Within r2SCAN+rVV10, the (201) face of pyrite-type CdSe2 is found to have a surface energy per unit area of 0.56 J/m^2. NiF2 in Pbcn was studied in HSE06, where its total magnetic moment per atom equals 0.00 μ_B/atom. Within r2SCAN, for the best-conducting or the mean polarisation, trigonal Li7Pb2 in #164 is found to have a lowest plasmon energy for the electric field along the most conductive direction or averaged over directions of 1.17 eV. Within r2SCAN+rVV10, Cs4Te2Se3S in P1 is found to have a ρ of 4.64 g cm⁻³, a decomposition energy ΔEd (compound minus competing phases) of 2 meV atom⁻¹ and an E_coh of 2.97 eV/atom. Within r2SCAN, hexagonal Hf2TiSnB4 in #187 is found to have a V/N of 12.2 Å3/atom. Within Boltzmann equation in the hybrid HSE06, orthorhombic RbNaMgCl4 in #62 (temperature: 300) is found to have an average phonon linewidth-to-frequency ratio at room temperature from the Boltzmann transport equation with HSE06 of 10.92 %. Within r2SCAN, Sr2La4Bi3O4Te in P4/mmm is found to have a V/N of 26.9 Å3/atom. The (10-12) face of trigonal HfTaCN in #164 was studied in r2SCAN, where its surface energy per unit area equals 2.48 J/m^2. Within phonons alone in r2SCAN, at 300 K, rhombohedral ScHfN2 in #166 is found to have a r2SCAN electron mean free path at room temperature of 9.7 nm. Within HSE06, Mn3NbO8 in P1 is found to have a computed band gap of 2.17 eV. Within r2SCAN, cubic MnCo2Ni in #225 is found to have a total magnetic moment per atom of 1.91 μ_B/atom. monoclinic W3RuP4 in #6 was studied in r2SCAN, where its ρ equals 11.25 g cm⁻³, its decomposition energy ΔEd (compound minus competing phases) equals 83 meV atom⁻¹, its E_coh equals 5.86 eV/atom and its N(EF) equals 0.45 per eV per atom. orthorhombic ScSbO4 in #65 was studied in PBEsol, Reuss's bound at 300 K, where its Reuss-averaged bulk modulus at room temperature (PBEsol) equals 170.7 GPa. Ag6PbSnGe6Si2P12 in Cm was studied in r2SCAN, where its V/N equals 20.2 Å3/atom. Within HSE06, rhombohedral Sn4TeSe7 in #160 is found to have a computed band gap of 0.62 eV. MgTe in F-43m (temperature: 600, bands: hse06, carriers: electrons, doping: 19) was studied in strained cells' stresses (r2SCAN), where its longitudinal modulus used as AMSET input equals 56 GPa. tetragonal Sr5Cu2O8 in #139 was studied in perturbation theory (r2SCAN+U), where its high-frequency dielectric constant ε∞ used in the AMSET calculation equals 4.6. Within r2SCAN, the (112) face of tetragonal ErScZr2Ru4 in #123 is found to have a work function φ of 3.95 eV. The (101) face of triclinic Pt4Ge3Sb2Te3 in #1 was studied in r2SCAN+rVV10, where its surface energy per unit area equals 1.13 J/m^2. trigonal La8Ti3W13O51 in #156 (wavelength: 633, thickness: 10) was studied in r2SCAN, from the optical spectrum, where its Drude plasma frequency equals 2.75 eV. orthorhombic LiIn4P3TeS in #44 was studied in r2SCAN+rVV10, where its total magnetic moment per atom equals 0.00 μ_B/atom. MgAlSbTe in Pmn21 was studied in r2SCAN+rVV10, where its computed Eg^dir equals 1.73 eV. Within HSE06, rhombohedral Ba3LaRuO6 in #167 is found to have a computed Eg^dir of 2.11 eV. Within r2SCAN+rVV10, La3Te4 in I-43d is found to have a V/N of 32.3 Å3/atom. Experiment gives it a volume of 31.79 Å³/atom (diffraction). Within Boltzmann equation in r2SCAN, triclinic CeBi6O12 in #1 (temperature: 300) is found to have a BTE-calculated mean phonon thermal conductivity κph at room temperature using the r²SCAN functional of 1.64 W/(m K), a smallest principal value of the lattice thermal conductivity tensor at room temperature from the Boltzmann transport equation with r²SCAN of 1.45 W/(m K), a lattice thermal conductivity anisotropy ratio κ_max/κ_min at room temperature (BTE, r2SCAN) of 1.31, a ⟨Γ/ω⟩ (phonon BTE, r2SCAN, 300 K) of 4.47 % and a coherence fraction κC/(κP + κC) at room temperature from r2SCAN BTE calculations of 29.39 %. Within HSEsol, Ba3SnS in Pnma is found to have a total magnetic moment per atom of 0.00 μ_B/atom. Within r2SCAN+rVV10, the (10-2) surface of Rb3Ge2Br7 in P21/c is found to have a surface energy per unit area of 0.20 J/m^2. Ra3TeO6 in P21/c was studied in r2SCAN, where its V/N equals 17.8 Å3/atom. Within r2SCANh, Ca3HgTi4O12 in P21/m (remark: without LO-TO splitting) is found to have a maximum zone-center phonon frequency (no LO-TO splitting) of 821 cm^-1. Within r2SCAN+rVV10, triclinic Sb2O2BrF in #2 is found to have a bulk elastic modulus of 22 GPa. hexagonal ZrBe2 in #191 was studied in r2SCAN, where its ρ equals 4.43 g cm⁻³, its decomposition energy ΔEd (compound minus competing phases) equals 23 meV atom⁻¹ and its N(EF) equals 0.56 per eV per atom. As measured, ZrBe2 (P6/mmm) has a density of 4.429 g/cm³ (X-ray density). The (111) face of tetragonal HfNb2Sn in #131 was studied in PBEsol, where its work function φ equals 3.88 eV.